{"compound": "rock-salt CaO", "space_group": "Fm-3m", "experiment": "highest zone-centre phonon = 295 cm⁻¹ (infrared dielectric response)", "method": "GGA-PBEsol", "remark": "without LO-TO splitting", "ω_max(Γ) [cm⁻¹]": 274}
{"compound": "CsTe2Se6", "space_group": "R-3m, No. 166", "method": "rSCAN", "computed VBM–CBM gap [eV]": 0.0}
{"compound": "cubic silicon nitride", "experiment": "formation enthalpy = -776 kJ/mol (powder, oxide melt drop solution calorimetry)", "method": "GGA-PBE", "remark": "doubtful: it includes the strain energy of another functional's geometry", "ΔE_f [eV atom⁻¹]": -0.9}
{"compound": "lithium manganese cobalt oxide (Li7Mn4CoO12)", "space_group": "C2, No. 5", "system": "-1% biaxial strain in the (001) plane", "method": "GGA-PBEsol", "remark": "not the ground state", "a-axis lattice constant [Å]": 4.971, "b-axis length [Å]": 8.339, "c-axis lattice parameter [Å]": 9.621, "theoretical density [g/cc]": 4.370, "mean nearest-neighbor separation [Å]": 1.935, "d_min(Li–first shell) [Å]": 1.986}
{"compound": "WSTe", "space_group": "R3m", "system": "at 2 GPa", "method": "vdW-DF-cx", "m_h* (harmonic average over directions) [m_e]": 0.736}
{"compound": "Ti3Co3Ge2Si", "space_group": "P-6, No. 174", "method": "PET-OMat-S (machine-learned potential)", "remark": "without LO-TO splitting", "ω_max(Γ) [cm⁻¹]": 405}
{"compound": "HfZrTi2O8", "space_group": "P422", "system": "-1.5% uniaxial strain along [110]", "method": "HSE", "computed VBM–CBM gap [eV]": 4.6}
{"compound": "Mo2S2SeTe", "space_group": "P3m1, No. 156", "method": "PBE+D3(BJ)", "cell volume per atom [A^3/atom]": 19}
{"compound": "barium silver arsenide (BaAgAs)", "space_group": "P6_3/mmc, No. 194", "system": "-3% biaxial strain in the (10-10) plane", "method": "MACE-MPA-0 (machine-learned potential)", "ΔE vs. the undeformed cell [meV/atom]": 14.84, "average in-plane stress (tensile positive) [GPa]": -2.980}
{"compound": "B2 lithium auride", "method": "PBE+D3(BJ)", "computed VBM–CBM gap [eV]": 0.0}
{"compound": "intermetallic TaMn3Zn4", "space_group": "Cmmm, No. 65", "system": "+1.5% biaxial strain in the (100) plane, other dimensions held", "method": "GGA-PBEsol", "density of states within about 0.2 eV of the Fermi energy [states/eV per atom]": 0.650, "DOS spin polarization near E_F [%]": -17.54, "largest local magnetic moment (spin contribution) [μB]": 2.938, "ΔE vs. the undeformed cell [meV/atom]": 4.707, "average in-plane stress (tensile positive) [GPa]": 3.974}
{"compound": "strontium calcium palladium arsenide (SrCaPd4As4)", "space_group": "C2/m, No. 12", "method": "GGA-PBEsol", "ΔE_f [eV atom⁻¹]": -0.8}
{"compound": "sodium copper selenide (NaCuSe)", "space_group": "P4/nmm, No. 129", "system": "-1% uniaxial strain along [110]", "method": "CHGNet 0.3.0 (machine-learned potential)", "remark": "without LO-TO splitting", "ω_max(Γ) [cm⁻¹]": 143}
{"compound": "ruthenium palladium silicide (RuPdSi2)", "space_group": "P2_1, No. 4", "method": "optB86b-vdW", "remark": "doubtful: it includes the strain energy of another functional's geometry", "ΔE_f [eV atom⁻¹]": -0.5}
{"compound": "W4Te3S5", "system": "two-dimensional (2D) nanosheet, +1.5% biaxial strain in its plane", "method": "SCAN", "density of states within about 0.2 eV of the Fermi energy [states/eV per atom]": 0.162}
{"compound": "Nb3AsP2", "space_group": "Cm", "method": "PET-OMAD-S (machine-learned potential)", "cell volume per atom [A^3/atom]": 16}
{"compound": "TaNb3As2P2", "space_group": "Pmm2", "system": "-1.2% biaxial strain in the (001) plane", "method": "r²SCAN", "a-axis lattice constant [Å]": 3.348, "b-axis length [Å]": 3.355, "c-axis lattice parameter [Å]": 11.74, "theoretical density [g/cc]": 8.451, "mean nearest-neighbor separation [Å]": 2.556, "d_min(P–first shell) [Å]": 2.528}
{"compound": "TaMnB4", "space_group": "R3m", "method": "MACE-MPA-0 (machine-learned potential)", "ΔE_f [eV atom⁻¹]": -0.5}
{"compound": "GeSi2", "space_group": "P3m1, No. 156", "system": "-0.8% biaxial strain in the (11-20) plane", "method": "GFN1-xTB (tight binding)", "remark": "without LO-TO splitting", "ω_max(Γ) [cm⁻¹]": 448}
{"compound": "NbO (niobium monoxide)", "space_group": "Pm-3m, No. 221", "system": "-1% biaxial strain in the (001) plane", "method": "GGA-PBEsol", "density of states within about 0.2 eV of the Fermi energy [states/eV per atom]": 0.369, "ΔE vs. the undeformed cell [meV/atom]": 4.970, "average in-plane stress (tensile positive) [GPa]": -6.793}
{"compound": "lutetium manganese germanide (LuMnGe)", "space_group": "Pnma, No. 62", "method": "GGA-PBE", "a-axis lattice constant [Å]": 6.879, "b-axis length [Å]": 4.055, "c-axis lattice parameter [Å]": 7.875}
{"compound": "hexagonal yttria", "space_group": "P-3m1, No. 164", "system": "+0.5% biaxial strain in the (0001) plane", "experiment": "unstrained Y2O3 (Ia-3): band gap = 5.6 eV (approximate value)", "method": "HSE06@PBE", "computed smallest direct gap [eV]": 6.062}
{"compound": "Bi4Ti3O12 (bismuth titanate)", "space_group": "I4/mmm, No. 139", "system": "started as I4/mmm", "method": "SevenNet-l3i5 (machine-learned potential)", "ΔE_f [eV atom⁻¹]": -2.1}
{"compound": "CuGaSe2 (copper gallium diselenide)", "space_group": "P4/mmm, No. 123", "experiment": "CuGaSe2 (I-42d): formation enthalpy = -316.6 kJ/mol", "method": "GGA-PBE", "ΔE_f [eV atom⁻¹]": -0.2}
{"compound": "potassium copper arsenide (K3Cu3As2)", "space_group": "R-3m, No. 166", "system": "+1.5% biaxial strain in the (0001) plane", "method": "GGA-PBE", "CBM effective mass [m_e]": 0.44}
{"compound": "indium copper oxide (InCuO)", "space_group": "P2/c, No. 13", "system": "+4.5% uniaxial strain along [100], other dimensions held", "method": "GGA-PBEsol", "density of states within about 0.4 eV of the Fermi energy [states/eV per atom]": 0.252, "ΔE vs. the undeformed cell [meV/atom]": 4.800}
{"compound": "HfZrO4 (HZO)", "space_group": "Pc, No. 7", "system": "+2.25% uniaxial strain along [001]", "method": "GGA-PBEsol", "remark": "doubtful", "m_h* (harmonic average over directions) [m_e]": 2.551}
{"compound": "Zr2NCl", "space_group": "P-6m2, No. 187", "system": "+1.2% biaxial strain in the (0001) plane", "method": "RPBE", "density of states within about 0.2 eV of the Fermi energy [states/eV per atom]": 0.404, "average v_F [10⁵ m/s]": 3.747}
{"compound": "GeO2 (germania)", "space_group": "C222_1, No. 20", "experiment": "GeO2 (P42/mnm): volume = 9.21 Å³/atom (diffraction)", "method": "GGA-PBE", "cell volume per atom [A^3/atom]": 17}
{"compound": "CaZrO2I2", "space_group": "P4mm, No. 99", "method": "PBE+D3(BJ)", "cell volume per atom [A^3/atom]": 22}
{"compound": "wurtzite AlAs", "space_group": "P63mc", "experiment": "AlAs (zincblende, F-43m): bulk modulus = 77 GPa", "method": "TPSS", "bulk modulus B [GPa]": 71}
{"compound": "intermetallic TaMoCo2", "space_group": "Cmmm, No. 65", "method": "GGA-PBEsol", "cell volume per atom [A^3/atom]": 13}